Crystal	Symmetry	System	Functional	Remark	Calculated E_gap [eV]	experiment
Tl3HoS3	P21/m	-	HSE06 hybrid DFT	4f levels left out	1.48	-
Ti₄SiN₃	P6₃/mmc	-	DFT (PBEsol)	-	0.00	-
GeSi2S6	C2/c	-	HSE06 hybrid DFT	-	2.77	-
MgInCl3	P63/mmc	-	HSE06 hybrid DFT	-	4.64	-
rocksalt-derived NbMg₂N₃	C2/m	-	r2SCAN meta-GGA	-	1.19	-
Fe₄Hf₄Ge₇	I4/mmm	-	r2SCAN meta-GGA	-	0.00	-
dysprosium orthoniobate (DyNbO₄)	I4₁/a	-	HSE06 hybrid DFT	4f levels left out	5.46	DyNbO4 (monoclinic fergusonite, C2/c): band gap 4.9 eV (powder, 300 K, diffuse reflectance)
Mo₂W₂Bi₂BaO₁₆	C2/c	spin polarization neglected	r2SCAN+rVV10	-	3.15	-